K3TaF8 (P63mc): calculated and measured properties

Volume. Calculations give 15.99 Å³/atom with HSE, 14.75 Å³/atom with r²SCAN+rVV10 and 15.23 Å³/atom with r²SCAN. In the lab it is 15.53 Å³/atom (298 K, diffraction).